DFT results

crystal & symmetry & case & measured & method & remark & result \\
\hline
ZrVSn & I4/mmm & - & - & GGA-PBEsol & without LO-TO splitting & highest zone-center phonon frequency 268 cm-1 \\
Ba$_{2}$BN$_{2}$H & R-3m, No. 166 & - & - & r²SCAN & - & mean electron effective mass 1.04 m_e \\
Mg$_{2}$CdTi$_{3}$Ru$_{3}$Ir$_{3}$ & Imm2, No. 44 & - & - & r²SCAN & - & volume 14.8 Å³/atom \\
ordered CdS$_{0.4}$Te$_{0.6}$ & I-4m2, No. 119 & - & - & MACE-MPA-0 (machine-learned potential) & - & shear modulus (Hill average) 13.27 GPa; Young's modulus (Hill average) 35.87 GPa; elastic constant C11 63.34 GPa; elastic constant C12 22.23 GPa; elastic constant C13 35.43 GPa; elastic constant C33 48.82 GPa \\
Zn$_{3}$AsCl$_{2}$I & Pm, No. 6 & - & - & r²SCAN & - & lowest optical phonon at the zone centre (negative if imaginary) 43.43 cm⁻¹; mean electronic relative permittivity 4.680; long-wavelength refractive index (mean over directions) 2.163 \\
NiAl$_{7}$ & Fm-3m, No. 225 & - & - & GGA-PBEsol & - & volume 14.9 Å³/atom \\
YSF (yttrium fluorosulfide) & Pnma, No. 62 & -2% (001) biaxial strain & unstrained YSF (P63/mmc): volume 19.75 Å³/atom (diffraction) & r2SCAN+D3(BJ) & - & volume 19.6 Å³/atom \\
Y$_{3}$Sc$_{5}$O$_{4}$ & C2, No. 5 & - & - & r²SCAN & - & density of states within about 0.4 eV of the Fermi level 0.620 states/eV per atom \\
Ag$_{2}$Sn & C2/c, No. 15 & - & - & SOGGA11 & - & formation energy -0.08 eV/atom \\
cesium sodium indium chloride (Cs$_2$NaInCl$_6$) & Fm$\bar{3}$m, no. 225 & on the lattice of Cs2AgInCl6 & unstrained Cs2NaInCl6 (Fm-3m): highest zone-centre phonon 292 cm⁻¹ (powder, Raman spectroscopy) & HSE & without LO-TO splitting & highest zone-center phonon frequency 288 cm-1 \\
BaH$_{2}$CdO$_{2}$Cl$_{2}$ & P3m1, No. 156 & - & - & MACE-MPA-0 (machine-learned potential) & - & formation energy -1.67 eV/atom \\
Hf$_{2}$CrMn$_{3}$ & R-3m, No. 166 & - & - & r²SCAN & doubtful; without LO-TO splitting & highest zone-center phonon frequency 342 cm-1 \\
Na$_{2}$ZnSiS$_{4}$ & I-4, No. 82 & - & - & r²SCAN & - & formation energy -1.14 eV/atom \\
LaAlPAs & Cm, No. 8 & - & - & HISS+SOC & - & calculated smallest direct gap 0.897 eV \\
Al$_{2}$WO$_{6}$ & P-31m, No. 162 & -2.4% (0001) biaxial strain & - & r²SCAN & - & strain normal to the (0001) plane 1.851 % \\
ordered CdS$_{0.25}$Se$_{0.75}$ & Pm, No. 6 & -1.6% (001) biaxial strain & - & GGA-PBEsol & - & calculated band gap 0.60 eV \\
TaPt2Al & P4/mmm & - & - & HISS & without LO-TO splitting & highest zone-center phonon frequency 311 cm-1 \\
BaPdSnSi$_{2}$ & I4mm, No. 107 & - & - & r²SCAN & - & lowest optical phonon at the zone centre (negative if imaginary) 87.28 cm⁻¹ \\
Ba3Ag2Cd2As4 & P-3m1 & - & - & GGA-PBEsol & - & bulk modulus 52 GPa \\
Sc$_{2}$RuCu$_{2}$ & I4/mmm, No. 139 & - & - & GGA-PBEsol & - & elastic constant C33 196.7 GPa; elastic constant C44 59.82 GPa; Poisson's ratio (Hill average) 0.295; longitudinal speed of sound in a polycrystal 5.502 km/s; transverse speed of sound in a polycrystal 2.964 km/s; elastic Debye temperature 398.1 K \\
MgHgO2 & R-3m & at 4 GPa & - & HSE & doubtful: two programs disagree under PBEsol & mean distance to the nearest neighbour 2.003 Å \\
Ag$_{2}$Ni$_{5}$ & I4/mmm, No. 139 & - & - & r²SCAN & doubtful & volume 12.5 Å³/atom \\
Pb$_{2}$SnBr$_{6}$ & R-3m, No. 166 & - & - & DFT-LDA & - & mean electron effective mass 0.37 m_e \\
Al$_{2}$InGaAsSb$_{3}$ & Amm2, No. 38 & - & - & r²SCAN & - & formation energy -0.25 eV/atom \\